First-principles data

crystal  space group  case  experiment  method  remark  V/N [Å³ per atom]
orthorhombic C4H10N2O4  Pccn  under biaxial strain of +2% in the (010) plane  unstrained C4H10N2O4 (Pccn): volume 8.60 Å³/atom (293 K, diffraction)  r2SCAN+D3(BJ)  -  8.5
ilmenite CdSnO3  R-3  -  -  hybrid DFT (HSE06)  -  13.0
1T-platinum(IV) selenide  -  -  volume 20.18 Å³/atom (diffraction)  TM  doubtful: it relaxed to a cell whose proportions differ from the given one's by over 8%  21.2
TiAu4  I4/m  -2% biaxial strain in the (001) plane  -  PET-MAD-S 1.6 (machine-learned potential)  -  16.9